crystal & symmetry & case & theory & remark & calculated band gap [eV] & lab value \\
\hline
magnesium oxide (MgO) & - & ε$_{biax}$ = +1% in the (110) plane & GW (G0W0@PBEsol) & - & 6.99 & unstrained MgO (Fm-3m): band gap 7.7 eV (direct, optical) \\
antifluorite sodium sulfide & Fm$\bar{3}$m, No. 225 & - & LDA & - & 2.49 & - \\
cubic magnesium silicide & - & uniaxial [001] strain of -1.5% & HSE06 & doubtful: the step to a band edge, which was taken from another method's bands, may not hold here & 0.47 & unstrained Mg2Si (antifluorite, Fm-3m): band gap 0.77 eV (0 K) \\
2H-MoSSe & P63mc & -1% biaxial strain in the (0001) plane & GFN1-xTB (tight binding) & doubtful: it relaxed to a cell whose proportions differ from the given one's by over 8% & 1.21 & MoSSe (Janus 1H monolayer, P3m1): optical gap 1.75 eV (monolayer, 77 K, photoluminescence) \\
LiC & Immm & +0.8% biaxial strain in the (001) plane & PBE0 & - & 5.38 & - \\
wurtzite BeS & P63mc & - & HSE06@PBE & - & 4.58 & BeS (F-43m): band gap 5.5 eV \\
ScGaN$_2$ & P$\bar{4}$m2, No. 115 & - & GGA-PBEsol & - & 1.91 & - \\
gallium arsenide (GaAs) & - & under +0.75% shear between [110] and [001] & rVV10 & - & 0.19 & unstrained GaAs (F-43m): band gap 1.43 eV (bulk) \\
B1 scandium monoselenide & - & - & LDA & - & 0.00 & - \\
MgAl2O4 spinel & Fd-3m & at 4.5 GPa & HSE06@PBE & - & 7.30 & - \\
diamond (carbon) & - & at 4 GPa & WC & - & 4.21 & C (diamond, Fd-3m) at ambient pressure: band gap 5.5 eV (bulk) \\
Ge$_3$Si & P3m1, No. 156 & ε$_{biax}$ = -3% in the (0001) plane & GGA-PBE & doubtful: the gap is so narrow that the bands may be crossed or inverted & 0.06 & - \\
Sc2AlN3 & I4/mmm & +3% uniaxial strain along [001] & PBE0 & - & 2.11 & - \\
B2 RuGa & - & at 3 GPa & GGA-PBEsol & - & 0.00 & - \\
wurtzite AlN & P63mc & at 8 GPa & GGA-PBEsol & - & 4.41 & AlN (wurtzite, P63mc) at ambient pressure: band gap 6.2 eV (300 K, direct) \\
K2Te & Fm-3m & - & HSE06@PBE & - & 2.93 & - \\
cubic ceria & - & ε = +2% along [111], all other strain components zero & LAK & - & 2.07 & unstrained CeO2 (Fm-3m): band gap 3.2 eV (bulk) \\
Cs3LiF4 & Pm-3m & - & HSE06@PBE & - & 6.19 & - \\
WRuSi & F$\bar{4}$3m, No. 216 & - & LDA & - & 0.00 & - \\
α-lithium oxide & - & at 6 GPa & GLLB-SC & - & 9.36 & Li2O (Fm-3m) at ambient pressure: band gap 8.0 eV (single crystal) \\
rock-salt MgSe & Fm-3m & at 1.5 GPa & GW (G0W0@LDA) & - & 2.77 & MgSe (zinc blende, F-43m) at ambient pressure: band gap 4.05 eV (300 K) \\
epsilon-titanium hydride & - & at 7.5 GPa & GGA-PBEsol & - & 0.00 & TiH2 (Fm-3m) at ambient pressure: band gap 0 eV (metallic, no gap) \\
sodium yttrium sulfide (NaYS$_2$) & R$\bar{3}$m, No. 166 & - & HSE06@PBE & - & 3.33 & NaYS2 (R-3m): band gap 4.01 eV (doped, band edge in photoluminescence excitation) \\
cubic boron arsenide & F$\bar{4}$3m, No. 216 & - & GGA-PBE & - & 1.20 & band gap 1.83 eV (zincblende, single crystal, UV-Vis transmission) \\
BeZnS2 & P-4m2 & -1.2% uniaxial strain along [001] & SCAN & - & 3.56 & - \\
sodium (Na) & Im$\bar{3}$m, No. 229 & ε$_{biax}$ = -1% in the (110) plane & rVV10 & - & 0.00 & unstrained Na (bcc, Im-3m): band gap 0 eV (a metal, no gap) \\
vacancy-ordered double perovskite rubidium hexabromopalladate & - & - & WC & - & 0.41 & - \\
Li4SO & P4/mmm & - & GGA-PBEsol & - & 2.61 & - \\
2H-silver & - & at 4.5 GPa & SCC-DFTB (tight binding) & - & 0.00 & Ag (Fm-3m) at ambient pressure: band gap 0 eV (a metal, no gap) \\
gallium nitride (GaN) & - & ε$_{biax}$ = +0.8% in the (11$\bar{2}$0) plane & r²SCAN & - & 2.20 & unstrained GaN (P63mc): band gap 3.5 eV (bulk) \\
aluminum arsenide (AlAs) & - & uniaxial [110] strain of -1.2% & GW (G0W0@PBEsol) & - & 1.88 & unstrained AlAs (zincblende, F-43m): band gap 2.15 eV (300 K, indirect) \\
antifluorite lithium selenide & - & at 8 GPa & vdW-DF-cx & - & 2.77 & - \\